Simulation summary

At the r2SCAN+D3(BJ) level, Cl6 K2 Rb1 Sc1 [R-3] (+1.5% uniaxial strain along [11-20]) shows a computed electronic band gap of 4.65 eV.

At the r2SCAN meta-GGA level, Na4 Ni5 Pd1 [Cm] shows a density of states N(E) averaged over approximately E_F ± 0.4 eV of 0.638 states/eV per atom, a spin polarisation of the electronic states near the Fermi level of -59.13 % and a largest single-site spin moment (m_max) of 0.863 μB.

At the DFT (PBEsol) level, At2 Cs2 O1 Rb2 [I4/mmm] shows a formation energy from the elements of -1.34 eV atom⁻¹.

According to SevenNet-0 (machine-learned potential), Ba1 Br1 Se1 [Immm] has a polycrystalline shear modulus in the Voigt-Reuss-Hill approximation of 6.88 GPa, a Hill Young's modulus E_H of 18.73 GPa, a Poisson's ratio (Voigt–Reuss–Hill average) of 0.361, an isotropic aggregate V_P of 2.691 km/s, a polycrystalline transverse sound velocity of 1.255 km/s and a Θ_D (elastic) of 125.7 K.

At the HSE06 hybrid DFT level, pyrite-type zinc peroxide (+3% biaxial strain in the (001) plane, other dimensions held) shows a lowest optical phonon frequency at Γ (imaginary shown as negative) of 123.9 cm⁻¹.

According to HSE12s, Nb2 Pd1 S4 Se2 [C2/m] (-0.5% uniaxial strain along [010]) has a density of states N(E) averaged over approximately E_F ± 0.2 eV of 0.144 states/eV per atom.

At the DFT-LDA level, Ag2 Hg1 S4 Sn1 [I-42m] (remark: doubtful: it includes the strain energy of another functional's geometry) shows a formation energy from the elements of -0.28 eV atom⁻¹.

At the HSE06 hybrid DFT level, Ga2 N1 P1 [P4/mmm] shows a cell volume per atom of 13.2 Å³ per atom.

At the rVV10 level, Ga2 Sb2 Se1 Te5 [Cm] shows a formation energy from the elements of -0.20 eV atom⁻¹.

According to DFT (PBEsol), Al1 C2 Nb2 Zr1 [P63/mmc] has a formation energy from the elements of -0.72 eV atom⁻¹.

At the DFT-LDA level, Ga1 In1 S2 Se1 [Cmc21] (remark: doubtful: it includes the strain energy of another functional's geometry) shows a formation energy from the elements of -0.66 eV atom⁻¹.

According to AM05, Cd1 O8 Si2 Zn3 [R-3m] has an electron effective mass m* of 0.30 mₑ.

According to DFT (PBEsol), Ca1 Se4 Te1 Zn4 [Imm2] has a computed electronic band gap of 1.00 eV.

According to optB88-vdW, Al1 Cd3 O6 Sc1 [R3m] (at 8 GPa) has a computed electronic band gap of 0.80 eV.

At the HISS level, Ca2Au3 [P-3m1] (on the lattice of Ca2Cu3) shows a density of states N(E) averaged over approximately E_F ± 0.2 eV of 0.279 states/eV per atom.

At the DFT (PBEsol) level, strontium zinc oxide [R-3m] (+1% biaxial strain in the (10-10) plane) shows a cell volume per atom of 18.6 Å³ per atom. Experiment gives unstrained SrZnO2 (Pnma) a volume of 13.90 Å³/atom (diffraction).

At the r2SCAN meta-GGA level, Rb3TaSeTe3 [R3m] (on the lattice of K3TaSeTe3) shows an ε_s of 7.3.

At the r2SCAN meta-GGA level, Cs1 H2 I4 K1 [I422] shows a formation energy from the elements of -0.99 eV atom⁻¹.

At the OFR2 level, Ni1 Rh1 Si4 [R-3m] shows a density of states N(E) averaged over approximately E_F ± 0.2 eV of 0.180 states/eV per atom.

At the r2SCAN meta-GGA level, As1 Pd1 Sc1 [F-43m] (remark: doubtful) shows an electron effective mass m* of 1.11 mₑ.

According to r2SCAN0, Al2 P2 Sr1 [P63/mmc] (on the lattice of SrAl2As2) has a computed smallest direct gap of 2.400 eV.

At the DFT (PBEsol) level, Cd2 Mg1 Te4 Zn1 [Cm] (-1.5% biaxial strain in the (010) plane) (remark: without LO-TO splitting) shows a maximum zone-center phonon frequency (no LO-TO splitting) of 263 cm⁻¹.

At the r2SCAN meta-GGA level, Ca4 Pt1 [P2/m] shows a density of states N(E) averaged over approximately E_F ± 0.2 eV of 0.651 states/eV per atom, a polycrystalline shear modulus in the Voigt-Reuss-Hill approximation of 6.90 GPa, a Hill Young's modulus E_H of 18.53 GPa, a Poisson's ratio (Voigt–Reuss–Hill average) of 0.343, an isotropic aggregate V_P of 3.006 km/s and a polycrystalline transverse sound velocity of 1.469 km/s.

According to MACE-MPA-0 (machine-learned potential), CsBe4P3 [P4/mmm] (-1% uniaxial strain along [100]) has a cell volume per atom of 16.9 Å³ per atom.